Task: estimate the PET-MAD-S 1.6 (machine-learned potential) result for Al₂GaInN₄ in Cm, monoclinic.
Answer: volume 11.9 Å³ per atom

Q: What does WC give for vacancy-ordered double perovskite Cs2PtCl6 in Fm-3m (+0.5% uniaxial strain along [111])?
A: The mean electron effective mass is 0.89 electron masses.

Task: estimate the rev-vdW-DF2 result for GeO₄Sn₃ in P2₁, monoclinic (-2% biaxial strain in the (010) plane).
Answer: mean electron effective mass 0.35 electron masses

Task: estimate the PBE result for HfSn3O8 in P2.
Answer: formation energy -2.10 eV per atom

Q: What does GFN1-xTB (tight binding) give for B₃N₂P in P6₃/mmc, hexagonal (remark: doubtful: it relaxed to a cell whose proportions differ from the given one's by over 8%)?
A: The volume is 10.8 Å³ per atom.

Task: estimate the PBEsol result for BaO₆PbTi₂ in Pmm2, orthorhombic (remark: without LO-TO splitting).
Answer: highest zone-center phonon frequency 761 cm⁻¹

Task: estimate the PBEsol result for CoNiAl2 in P21 (at 6 GPa).
Answer: density of states within about 0.2 eV of the Fermi level 0.745 states/eV per atom

Task: estimate the PBEsol result for Fe₂MnNi₅Pd₄ in Pmm2, orthorhombic (+2% biaxial strain in the (001) plane, other dimensions held).
Answer: net magnetic moment 1.20 μB per atom

Task: estimate the PBEsol result for Ba₂O₆SnZr in P4/mmm, tetragonal (-0.5% uniaxial strain along [100]).
Answer: volume 14.3 Å³ per atom

Q: What does optB88-vdW give for CMoNTi₂W in Imm2, orthorhombic (+1.5% biaxial strain in the (001) plane, other dimensions held)?
A: The density of states within about 0.2 eV of the Fermi level is 0.852 states/eV per atom, the energy relative to the unstrained cell is 10.10 meV/atom and the mean in-plane stress, positive in tension is 7.982 GPa.

Task: estimate the PBE result for AlGa₄P₅ in R3m, rhombohedral.
Answer: volume 20.9 Å³ per atom

Q: What does SevenNet-l3i5 (machine-learned potential) give for GeIn₂O₇Si in Cm, monoclinic (+2% biaxial strain in the (010) plane)?
A: The volume is 13.1 Å³ per atom.

Task: estimate the MACE-MPA-0 (machine-learned potential) result for Ag5PBr2 in R-3m.
Answer: lowest optical phonon at the zone centre (negative if imaginary) 18.57 cm⁻¹

Q: What does PBEsol give for Ge5SiN8 in Pm (-2% biaxial strain in the (100) plane)?
A: The volume is 11.8 Å³ per atom.

Q: What does LDA give for β-N₂SZr₂ (remark: without LO-TO splitting)?
A: The highest zone-center phonon frequency is 642 cm⁻¹.

Q: What does r2SCAN+D3(BJ)-ATM give for LiNbS₃ in R3c, rhombohedral (-4.5% biaxial strain in the (0001) plane)?
A: The hole mass (harmonic mean over directions) is 0.585 m_e, the energy relative to the unstrained cell is 25.71 meV/atom and the mean in-plane stress, positive in tension is -5.021 GPa.

Measurements on Ni (Fm-3m) find a Debye temperature of 441 K (calorimetric, from heat capacity at moderate temperatures).
Q: What does RPBE give for nickel?
A: The elastic Debye temperature is 477.4 K.

Q: What does PBE give for V2WNb2C5 in R-3m (+2% biaxial strain in the (0001) plane, other dimensions held)?
A: The density of states within about 0.2 eV of the Fermi level is 0.532 states/eV per atom.

Q: What does GFN1-xTB (tight binding) give for W4S5Se3 in Pm (remark: doubtful: it relaxed to a cell whose proportions differ from the given one's by over 8%)?
A: The mean electron effective mass is 0.73 electron masses.

Task: estimate the SCAN result for Cu₂Ir in P3̄m1, trigonal (-3% biaxial strain in the (0001) plane) (remark: doubtful).
Answer: mean Fermi velocity 5.153 10⁵ m/s

In the lab, MgO2Zn (alloy, P63mc) shows a band gap of 4.5 eV (film).
Task: estimate the WC result for MgO₂Zn in Cm, monoclinic.
Answer: theoretical smallest direct gap 1.960 eV

Q: What does MACE-MPA-0 (machine-learned potential) give for TlFeO3 in R-3c (-3% biaxial strain in the (10-10) plane)?
A: The energy relative to the unstrained cell is 2.670 meV/atom and the mean in-plane stress, positive in tension is -3.841 GPa.

Task: estimate the PBE result for GeSi₃ in P3m1, trigonal (+1.6% uniaxial strain along [0001]).
Answer: energy relative to the unstrained cell 3.032 meV/atom and uniaxial stress, positive in tension 2.841 GPa

Measurements on YNbO4 (monoclinic fergusonite, C2/c) find a band gap of 4.55 eV (powder, UV-vis diffuse reflectance).
Task: estimate the PBE result for yttrium niobate in I4̄m2, tetragonal.
Answer: theoretical smallest direct gap 2.426 eV